Computed values

At the DFT (r2SCAN) level, OsGa3 (P42/mnm) (no spin) shows an E_form of -0.3 eV per atom. In experiments on OsGa3 (P42/mnm), the formation enthalpy is -110 kJ/mol (298 K, direct synthesis calorimetry).

At the DFT (r2SCAN) level, an Ir2 Mg1 Pr2(001) slab (Immm) shows an adsorption energy of intact CO2 (r²SCAN) of -2.82 eV.

According to DFT (r2SCAN), H1 Na2 O5 P1 Zn1 (P2_1/c) has a crystal density of 3.16 g/cm^3, a decomposition energy (negative if stable) of -8 meV per atom and an energy of cohesion of 4.44 eV per atom.

According to DFT (r2SCAN), Ag1 Cu4 Nd1 (F-43m) has a volume per atom of 15 Å³ per atom.

At the r2SCAN+U level, a neutral Mn vacancy (V_Mn) in Ba2 F10 Mg2 Mn1 (C2/m) (Mn-rich) shows a formation enthalpy of 5.2 eV.

According to r2SCAN+rVV10, Bi3 Mn1 Rh1 (Cmmm) has a net magnetic moment μ of 0.0 μ_B/atom.

At the DFT (r2SCAN) level, Mn5Si3-type Zr5Si3 (P6_3/mcm) shows a crystal density of 5.81 g/cm^3, a decomposition energy (negative if stable) of 22 meV per atom, an energy of cohesion of 6.17 eV per atom and a Fermi-level density of states of 0.37 per eV per atom. As measured, Zr5Si3 (P63/mcm) has a density of 5.9 g/cm³.

At the DFT (r2SCAN) level, Al1 Bi1 O6 Te1 (P312) (remark: no self-trapped carrier was found) shows a self-trapping energy of the hole polaron of 0.00 eV.

At the DFT (r2SCAN) level, a Ga8 Gd7 O24 Tm1(13-1) slab (Cm) shows a surface formation energy of 1.5 J/m².

At the r2SCAN+rVV10 level, Li5AlSi2O8 (Pc) shows a shear elastic modulus of 52 GPa and a Young's modulus E of 131 GPa.

At the RPBE level, RuB (P-6m2) shows a RPBE-calculated nitrogen adsorption energy ΔE_N* of -0.01 eV.

According to DFT (r2SCAN), a neutral Se vacancy (V_Se) in stannite Cu2MgSnSe4 has a net moment change per monovacancy (ΔM_vac) of 0.00 μB.